First-principles data

PBE+D3(BJ) gives v_S⁰ (site 2 of 6) in HgCd5S6 (space group P3m1, No. 156) (36-atom cell, from the pure elements) (remark: doubtful: it includes the strain energy of another functional's geometry) a defect formation energy of 2.34 eV. PET-MAD-S 1.6 (machine-learned potential) gives ordered Sc0.125In0.125Al0.75N (space group Cm, No. 8) a shear modulus (Hill average) of 92.58 GPa, a Young's modulus (Hill average) of 236.7 GPa, a highest zone-centre vibration of the computed cell of 821.9 cm⁻¹ and an energy of mixing from InAl3N4 and ScAl3N4 in the P3m1 structure of 0.735 meV/atom. PBE gives the (001) surface of Ag3Au (space group C2/m, No. 12) (14.7 Å film) a calculated band gap of 0.00 eV. PBEsol+D3 predicts that a sheet of InGaS2 (space group P-3m1) (2 layers) has an ionization potential of 6.03 eV. RPBE+D3 predicts that Se_N (site 6 of 8) in ordered Ge1.5Si1.5N4 (space group Pm, No. 6) (1 in 16) has a net spin moment of the cell of 0.981 μB and a largest spin moment on one atom of 0.259 μB. SevenNet-0 (machine-learned potential) predicts that v_C⁰ in CrMoC2 (space group P63/mmc, No. 194) (32-atom cell, from the pure elements) has a defect formation energy of -0.30 eV. PBE gives ordered K0.5Rb0.5CuCl1.5Br1.5 (space group Cm, No. 8) a density of states within about 0.4 eV of the Fermi level of 0.498 states/eV per atom, a spin polarisation near the Fermi level of -25.71 % and a largest spin moment on one atom of 0.391 μB. r2SCAN predicts that ZrTiO4 (space group I41/a) has a calculated band gap of 3.65 eV. As measured, ZrTiO4 (alloy, Pbcn) has a band gap of 3.65 eV (diffuse reflectance at room temperature). MACE-MPA-0 (machine-learned potential) gives v_Mg⁰ (site 2 of 2) in ordered Mg0.6Zn0.4O (space group R-3m, No. 166) (40-atom cell, from the pure elements) a defect formation energy of 5.83 eV. revPBE+D3(BJ) gives a sheet of SnSSe (space group P3m1) (1 layer) a calculated band gap of 0.95 eV. In experiments on SnSSe (alloy, P-3m1), the band gap is 1.59 eV (nanostructure, diffuse reflectance). PBEsol gives the (110) surface of rock-salt scandium(III) nitride (9.5 Å film) an electron affinity of 3.03 eV. r2SCAN+D3(BJ) gives the (111) surface of fcc copper (16.5 Å film) a work function of 4.85 eV. In experiments on it, the work function is 4.94 eV (single crystal, (111) face, clean surface). r2SCAN+rVV10 predicts that HfPtSe3Te (space group Pm) (remark: doubtful: the gap is so narrow that the bands may be crossed or inverted) has a calculated smallest direct gap of 0.175 eV. HSE06@PBE gives the (10-10) surface of wurtzite zinc monoselenide (10.3 Å film) an ionization potential of 6.31 eV. Measurements on ZnSe (F-43m) find an ionisation energy of 6.82 eV (vacuum-cleaved surface). PBEsol gives the (11-20) surface of ZrTaC2 (space group R-3m) (6.4 Å film) a mean distance to the nearest neighbour of 2.117 Å, a distance between the film's outermost nuclei of 4.739 Å and a shortest distance between two atoms of 2.043 Å. HSE06@PBE gives the (001) surface of MoBaS4 (space group I41/a, No. 88) (16.2 Å film) an ionization potential of 6.33 eV.